{"compound": "HfTa2Zr3N6", "space_group": "P-6m2, #187", "method": "DFT (r2SCAN)", "energy of formation [eV/atom]": -1.64}
{"compound": "AlB4N4P", "space_group": "R3m, #160", "system": "strained +2.4% in shear between [11-20] and [1-100]", "method": "hybrid DFT (HSE06)", "energy relative to the unstrained cell [meV/atom]": 2.833, "shear stress [GPa]": 4.786}
{"compound": "PbCd5S6", "space_group": "R3", "system": "on the lattice of PbCd5Se6", "method": "DFT (PBEsol)", "calculated band gap [eV]": 0.82}
{"compound": "WNbGeSi3", "space_group": "Cm, #8", "method": "DFT (PBEsol)", "lowest optical phonon at the zone centre (negative if imaginary) [cm⁻¹]": 154.4, "electron-phonon coupling constant λ": 0.225, "electrons' mean free path at 300 K [nm]": 12.71}
{"compound": "IrPtNiAl3", "space_group": "P4mm, #99", "method": "MACE-MPA-0 (machine-learned potential)", "volume [Å³/atom]": 13.4}
{"compound": "Rh2PtNiAl4", "space_group": "R-3m", "method": "optB88-vdW", "density of states within about 0.2 eV of the Fermi level [states/eV per atom]": 0.584}
{"compound": "HfAu4", "space_group": "I4/m", "method": "DFT (r2SCAN)", "volume [Å³/atom]": 17.8}
{"compound": "MgCd5Te6", "space_group": "C222, #21", "method": "AM05", "volume [Å³/atom]": 34.2}
{"compound": "cubic Laves phase NbCr2", "method": "hybrid DFT (HSE06)", "remark": "without LO-TO splitting", "top optical phonon [cm-1]": 417}
{"compound": "epsilon-Au3In", "system": "(001) in-plane biaxial strain of +0.75%", "method": "DFT (r2SCAN)", "remark": "doubtful", "energy relative to the unstrained cell [meV/atom]": 1.072}
{"compound": "β-SrHN", "method": "G0W0+BSE", "refractive index at 589 nm with excitons": 2.280}
{"compound": "TiMnRhGe", "space_group": "F-43m, #216", "method": "PET-OMat-S (machine-learned potential)", "remark": "without LO-TO splitting", "top optical phonon [cm-1]": 251}
{"compound": "Zr4CSb2P", "space_group": "P-3m1, #164", "method": "DFT (r2SCAN)", "energy of formation [eV/atom]": -1.05}
{"compound": "rhombohedral barium titanate", "method": "DFT (r2SCAN)", "remark": "doubtful: two programs disagree under PBEsol", "static permittivity": 37.8, "measured": "static permittivity 500 (trigonal perovskite, 173 to 203 K, approximate, below 100 MHz)"}
{"compound": "ZnS (zinc sulfide)", "space_group": "R3m, #160", "system": "(0001) in-plane biaxial strain of +3%", "method": "PET-OMAD-S (machine-learned potential)", "remark": "without LO-TO splitting", "top optical phonon [cm-1]": 327, "measured": "unstrained ZnS (F-43m): highest zone-centre phonon 277 cm⁻¹ (Raman scattering at room temperature)"}
{"compound": "zinc-blende gallium nitride", "space_group": "F-43m, #216", "system": "(001) in-plane biaxial strain of -0.8%", "method": "DFT (PBEsol)", "volume [Å³/atom]": 11.3, "measured": "unstrained GaN (P63mc): volume 11.52 Å³/atom (diffraction)"}